* KPbMoF₆ (P3̄1c): r2SCAN+U theoretical minimum vertical gap between the valence and conduction bands 3.61 eV, bandgap calculated with spin–orbit coupling (SOC) 3.06 eV
* Pr₃CBr₅ (P1̄): HSE06 (remark: 4f levels left out) theoretical minimum vertical gap between the valence and conduction bands 0.93 eV
* Ru2OF5 (P3121): HSE06 theoretical minimum vertical gap between the valence and conduction bands 1.76 eV
* BaIn₂UBr₈ (P2/m): HSE06 theoretical minimum vertical gap between the valence and conduction bands 2.17 eV
* BaNpVO₆ (P312): HSE06 theoretical minimum vertical gap between the valence and conduction bands 2.59 eV
* K₂Ce₂CoO₆ (C2/m): r2SCAN+U theoretical minimum vertical gap between the valence and conduction bands 2.19 eV
* MgAlF₅ (P2₁2₁2₁): HSE06 theoretical minimum vertical gap between the valence and conduction bands 9.74 eV, bandgap calculated with spin–orbit coupling (SOC) 9.74 eV
* CsAgCoCl4 (P21/m): HSE06 theoretical minimum vertical gap between the valence and conduction bands 4.09 eV
* LuBiRu₂O₇ (Imma): r2SCAN theoretical minimum vertical gap between the valence and conduction bands 0.34 eV, bandgap calculated with spin–orbit coupling (SOC) 0.10 eV
* KVSbI6 (P312): r2SCAN+U+rVV10 theoretical minimum vertical gap between the valence and conduction bands 2.22 eV, bandgap calculated with spin–orbit coupling (SOC) 1.88 eV
* NpPtSb (F4̄3m): HSE06 theoretical minimum vertical gap between the valence and conduction bands 0.54 eV
* C₅H₈N₆O (P1̄): r2SCAN+rVV10 theoretical minimum vertical gap between the valence and conduction bands 3.46 eV
* MgVF₄ (Cmmm): HSE06 theoretical minimum vertical gap between the valence and conduction bands 4.05 eV
* C₆H₁₄O (C2/m): HSE06 theoretical minimum vertical gap between the valence and conduction bands 6.81 eV, bandgap calculated with spin–orbit coupling (SOC) 6.81 eV
* AuRhSe₄ (P2/m): HSE06 theoretical minimum vertical gap between the valence and conduction bands 1.23 eV, bandgap calculated with spin–orbit coupling (SOC) 0.39 eV, theoretical smallest direct gap including spin–orbit coupling (SOC) 1.22 eV
* calcium gallate (Pbcm): r2SCAN theoretical minimum vertical gap between the valence and conduction bands 3.22 eV
* Tl₃PaTe₄ (Cmmm): HSE06 theoretical minimum vertical gap between the valence and conduction bands 0.97 eV, bandgap calculated with spin–orbit coupling (SOC) 0.40 eV, theoretical smallest direct gap including spin–orbit coupling (SOC) 0.72 eV
* Li2Mg2US6 (C2/m): HSE06 theoretical minimum vertical gap between the valence and conduction bands 2.19 eV, bandgap calculated with spin–orbit coupling (SOC) 1.97 eV, theoretical smallest direct gap including spin–orbit coupling (SOC) 2.01 eV
* CuTiVS4 (Pmma): HSE06 theoretical minimum vertical gap between the valence and conduction bands 0.32 eV
* CsK2MnBr5 (I4/mcm): HSE06 theoretical minimum vertical gap between the valence and conduction bands 4.94 eV
* CdSbO₂I (P2₁/m): HSE06 theoretical minimum vertical gap between the valence and conduction bands 2.77 eV, bandgap calculated with spin–orbit coupling (SOC) 2.24 eV, theoretical smallest direct gap including spin–orbit coupling (SOC) 2.67 eV
* C₄H₁₄Cl₄N₂Sn (P2₁/c): r2SCAN+rVV10 theoretical minimum vertical gap between the valence and conduction bands 4.16 eV, bandgap calculated with spin–orbit coupling (SOC) 4.13 eV
* Sr2B2S5 (P1): HSE06 theoretical minimum vertical gap between the valence and conduction bands 3.71 eV, bandgap calculated with spin–orbit coupling (SOC) 3.64 eV
* CuI (P4/nmm): HSE06 theoretical minimum vertical gap between the valence and conduction bands 2.91 eV, bandgap calculated with spin–orbit coupling (SOC) 2.63 eV, theoretical smallest direct gap including spin–orbit coupling (SOC) 2.63 eV; vs lab value: CuI (F-43m): band gap 3.12 eV; CuI (γ, F-43m): band gap 3.1 eV (direct)